{"compound": "CaCo2P2", "space_group": "P3221", "system": "As substituting for P, 16.7% As", "method": "GW (G₀W₀@HSE06)", "remark": "doubtful", "theoretical largest Eg near the Fermi energy [eV]": 0.673, "theoretical energy separation between the highest filled and lowest empty states [eV]": 0.673}
{"compound": "Mg5S4Se", "space_group": "I4/mmm", "system": "Ca substituting for Mg (next to 2 S and 4 Se), 1 in 25", "method": "hybrid DFT (HSE06)", "theoretical largest Eg near the Fermi energy [eV]": 3.596, "theoretical energy separation between the highest filled and lowest empty states [eV]": 3.596}
{"compound": "germanium carbide (GeC)", "space_group": "P3m1", "system": "Al substituting for Ge (site 5 of 5), 1 in 15", "method": "DFT-PBEsol", "theoretical largest Eg near the Fermi energy [eV]": 1.711, "theoretical energy separation between the highest filled and lowest empty states [eV]": 0.000}
{"compound": "Sn3Se3S", "system": "2D form", "method": "N12-SX", "theoretical largest Eg near the Fermi energy [eV]": 0.700, "theoretical energy separation between the highest filled and lowest empty states [eV]": 0.700}
{"compound": "ordered In0.25Ga0.75P0.75Sb0.25", "space_group": "Pm", "system": "neutral Ga-site vacancy (next to 4 P), 32-atom cell", "method": "hybrid DFT (HSE06)", "theoretical largest Eg near the Fermi energy [eV]": 0.809, "theoretical energy separation between the highest filled and lowest empty states [eV]": 0.000}
{"compound": "ordered Cd0.625Hg0.25Zn0.125S", "space_group": "P1", "method": "GAM", "theoretical largest Eg near the Fermi energy [eV]": 1.188, "theoretical energy separation between the highest filled and lowest empty states [eV]": 1.188}
{"compound": "ordered Ga0.4Al0.6P", "space_group": "C2", "system": "Ge substituting for Al (site 2 of 2), 1 in 9", "method": "mBEEF", "theoretical largest Eg near the Fermi energy [eV]": 2.109, "theoretical energy separation between the highest filled and lowest empty states [eV]": 0.000}
{"compound": "SnGe4Si7", "space_group": "P3m1", "system": "Pb substituting for Si (site 1 of 7), 1 in 28", "method": "hybrid DFT (HSE06)", "theoretical largest Eg near the Fermi energy [eV]": 0.396, "theoretical energy separation between the highest filled and lowest empty states [eV]": 0.396}
{"compound": "BaCu3InS4", "space_group": "Ama2", "system": "Zn substituting for In, 1 in 4", "method": "hybrid DFT (HSE06)", "theoretical largest Eg near the Fermi energy [eV]": 2.009, "theoretical energy separation between the highest filled and lowest empty states [eV]": 0.000, "lab value": "undoped BaCu3InS4 (Ama2): band gap = 2.02 eV (UV-vis diffuse reflectance)"}
{"compound": "Sr2Sb2O2S3", "space_group": "C2/m", "system": "neutral Sb self-interstitial, 27-atom cell", "method": "TASK", "remark": "doubtful", "theoretical largest Eg near the Fermi energy [eV]": 0.533, "lab value": "undoped Sr2Sb2O2S3 (P21/c): band gap = 2.44 eV (powder, diffuse reflectance)"}
{"compound": "scheelite-type lutetium vanadate", "space_group": "I41/a", "system": "Au substituting for vanadium, 12.5% Au", "method": "hybrid DFT (HSE06)", "remark": "doubtful: the cell's symmetry or starting geometry may have kept it from a lower structure", "theoretical largest Eg near the Fermi energy [eV]": 1.345, "theoretical energy separation between the highest filled and lowest empty states [eV]": 1.345, "total magnetization of the cell [μB]": 2, "largest on-site spin moment [μB]": 0.459, "lab value": "undoped LuVO4 (I41/amd): band gap = 3.76 eV (optical absorption)"}
{"compound": "Li2TiTeO6", "space_group": "R3", "system": "Na substituting for Li (3-fold site), 1 in 8", "method": "hybrid DFT (HSE06)", "theoretical largest Eg near the Fermi energy [eV]": 3.952, "theoretical energy separation between the highest filled and lowest empty states [eV]": 3.952, "lab value": "undoped Li2TiTeO6 (Pnn2): band gap = 3.67 eV"}